Calculated properties

formula  symmetry  case  measured  method  result
tetragonal SrLaGaO4  I4mm  -  -  r2SCAN meta-GGA  average Bader volume of Sr 15.8 Å³; average Bader volume of La 18.2 Å³; average Bader volume of Ga 6.7 Å³; average Bader volume of O 13.1 Å³
tetragonal Sr2IrZn3Ga4  P-4m2  -  -  r2SCAN meta-GGA  average Bader volume of Sr 18.6 Å³; average Bader volume of Ir 26.0 Å³; average Bader volume of Zn 18.4 Å³; average Bader volume of Ga 19.9 Å³
hexagonal CaLaNi6Pd2B2  P6/mmm  -  -  r2SCAN meta-GGA  mean imaginary dielectric constant ε₂ due to interband transitions at wavelengths of 800 to 2500 nm 42
cubic Rb3ScF6  Fm-3m  -  -  r2SCAN meta-GGA  m_e* (DOS) 0.53 m0; effective density of states in the conduction band at 300 K 9.7e+18 cm^-3; splitting between the lowest and second-lowest conduction bands 0.90 eV; hole mass 13 m0; density of states effective mass of holes 31 m0; valence band effective density of states N_v at 300 K 4.3e+21 cm^-3
tetragonal Sc2Ir5AlSi2  P4/mbm  -  -  r2SCAN meta-GGA  average Bader volume of Sc 9.8 Å³; average Bader volume of Ir 21.9 Å³; average Bader volume of Al 5.8 Å³; average Bader volume of Si 7.9 Å³
Sc4SiSb  C2/c  -  -  r2SCAN meta-GGA  g(E_F) 0.76 per eV per atom
monoclinic Y2Pd3Au2  C2/m  -  -  r2SCAN meta-GGA  interband imaginary permittivity ε″ at 0.5 eV 44; interband imaginary permittivity ε″ at 0.75 eV 38; interband imaginary permittivity ε″ at 1 eV 28; interband imaginary permittivity ε″ at 1.25 eV 23; interband imaginary permittivity ε″ at 1.5 eV 19; interband imaginary permittivity ε″ at 2 eV 14
rhombohedral Ca3EuBr8  R-3m  -  -  r2SCAN+rVV10 shifted to the HSE06 gap  index of refraction at 589 nm for light polarized perpendicular to the c-axis 1.79; real part of the refractive index for E ∥ c at 589 nm 1.72
monoclinic KCrHfS4  Pm  -  -  r2SCAN meta-GGA  centroid of the occupied S 3p PDOS (E_VBM = 0) -2.53 eV
orthorhombic CsMnZrSe3  Cmcm  -  -  r2SCAN+rVV10  orbital-resolved DOS at E_F for Mn 3d (eV⁻¹ per Mn atom) 0.33; orbital-resolved DOS at E_F for Zr 4d (eV⁻¹ per Zr atom) 1.08; orbital-resolved DOS at E_F for Se 4p (eV⁻¹ per Se atom) 0.063
Rb2AuBrF8  Immm  -  -  HSE06 hybrid DFT  calculated bandgap energy 4.16 eV
trigonal LaCrWO6  P-31c  -  -  r2SCAN+U  ∂E_g/∂p -8.7 meV/GPa; calculated volume deformation potential of the band gap a_V 1.25 eV; calculated a_V (lowest direct gap) 1.78 eV; log-log slope of magnetic moment versus volume 0.11; bulk modulus (K) 144 GPa
tetragonal Ba2VO4  I4/mmm  -  -  r2SCAN+U  bulk modulus 101 GPa
monoclinic Rb2NaAsBr6  P21/c  -  -  r2SCAN+SOC  valence-band spin-splitting energy 0.00 meV; VB spin-splitting coefficient α 0.00 eV Å; spin-orbit-induced spin splitting in the conduction band 0.00 meV; CB spin-splitting coefficient α 0.00 eV Å
monoclinic Tl2Zr2SnSe6  C2/m  -  -  r2SCAN+rVV10  average electron effective mass 2.00 m0
tetragonal Ti2InSb3  P-4m2  Sb-121 Mossbauer data  -  r2SCAN meta-GGA  mean isomer shift δ with respect to InSb 0.14 mm/s
monoclinic CuCrZrS4  Cm  -  -  r2SCAN meta-GGA  copper 3d occupation number per atom 9.7; centroid of the occupied Cu 3d PDOS (E_VBM = 0) -1.84 eV; chromium 3d occupation number per atom 4.7; centroid of the occupied Cr 3d PDOS (E_VBM = 0) -2.48 eV; zirconium 4d occupation number per atom 2.6; sulfur 3p occupation number per atom 4.7
monoclinic MgCr2O7  P21  -  -  r2SCAN meta-GGA  chromium 3d occupation number per atom 3.9; centroid of the occupied Cr 3d PDOS (E_VBM = 0) -3.75 eV; oxygen 2p occupation number per atom 4.7; centroid of the occupied O 2p PDOS (E_VBM = 0) -2.24 eV
ScHfZr4  Immm  -  -  r2SCAN meta-GGA  formation energy from the elements -0.04 eV/atom
orthorhombic Ba2CrSe4  Pnma  -  -  HSE06 hybrid DFT  calculated bandgap energy 1.07 eV
ThCuPO  P4/nmm  -  -  r2SCAN meta-GGA  plasma frequency ω_p 0.77 eV; rms band velocity at the Fermi level 3.12 ×10⁵ m/s; electrical resistivity times electron MFP 285 ×10⁻¹⁶ Ω m²; minimum plasma energy ħω_p 0.39 eV; max. plasma freq. 0.90 eV; resistivity–mean free path product along the best axis 219 ×10⁻¹⁶ Ω m²
tetragonal Mg5PdZn2  I4/mcm  -  -  r2SCAN meta-GGA  Zn quadrupolar coupling magnitude 12.2 MHz; position of the highest-frequency peak in the zinc NQR spectrum 3.65 MHz
monoclinic NbNi2S3  P21/m  -  -  r2SCAN+rVV10  hyperbolic bandwidth 0.00 eV; mean imaginary dielectric constant ε₂ due to interband transitions at wavelengths of 800 to 2500 nm 10
SrFe2(SO3)4  P2/m  -  -  r2SCAN+U  elastic stiffness C11 80.5 GPa; elastic stiffness C12 32.1 GPa; elastic stiffness C13 27.5 GPa; elastic stiffness C22 184 GPa; elastic stiffness C23 34.9 GPa; elastic stiffness C33 82.7 GPa
LaAlO3  P-1  -  -  r2SCAN shifted to the HSE06 gap  refractive index n at 38° from [100] (λ = 589 nm) 1.84; index of refraction at 589 nm along a principal axis tilted 44° from b 1.86; refractive index n for 589 nm light polarised at 29° to the c axis 1.88
cubic La21Mn8Si7C12  Fm-3m  -  -  r2SCAN meta-GGA  modulus of rigidity (G) 40.8 GPa; E-modulus 102 GPa; transverse contraction ratio 0.25; mass per unit volume 5.79 g cm⁻³; bulk modulus (K) 66.6 GPa; universal anisotropy index A^U 0.04
ScZr2P2  P4/mbm  -  -  r2SCAN meta-GGA  mean Bader charge on scandium atoms 1.31 e; mean Bader charge on zirconium atoms 1.20 e; mean Bader charge on phosphorus atoms -1.85 e
tetragonal Y2TiIr4Ga3  P-4m2  -  -  r2SCAN meta-GGA  orbital-resolved DOS at E_F for Y 4d (eV⁻¹ per Y atom) 0.54; orbital-resolved DOS at E_F for Ti 3d (eV⁻¹ per Ti atom) 0.81; orbital-resolved DOS at E_F for Ir 5d (eV⁻¹ per Ir atom) 0.34; orbital-resolved DOS at E_F for Ga 4s (eV⁻¹ per Ga atom) 0.052; orbital-resolved DOS at E_F for Ga 4p (eV⁻¹ per Ga atom) 0.36
CsCl-type CsF  Pm-3m  -  CsF (Fm-3m): bulk modulus 25 GPa (295 K, average of room-temperature measurements in Landolt-Börnstein)  r2SCAN meta-GGA  bulk modulus 31 GPa
monoclinic C13H9N3O5  P21  -  -  r2SCAN+rVV10  carbon 2p occupation number per atom 2.7; centroid of the occupied C 2p PDOS (E_VBM = 0) -4.72 eV; hydrogen 1s occupation number per atom 0.7; centroid of the occupied H 1s PDOS (E_VBM = 0) -5.87 eV; oxygen 2p occupation number per atom 4.4; centroid of the occupied O 2p PDOS (E_VBM = 0) -3.45 eV
cubic Rb2TlAlF6  Fm-3m  -  -  HSE06 hybrid DFT  calculated smallest direct gap 6.64 eV; calculated electronic band gap E_g with SOC included 6.14 eV; calculated E_g^dir (with SOC) 6.30 eV
trigonal Fe4Rh2Pd3  P-3m1  -  -  r2SCAN meta-GGA  m(Rh) 0.98 μ_B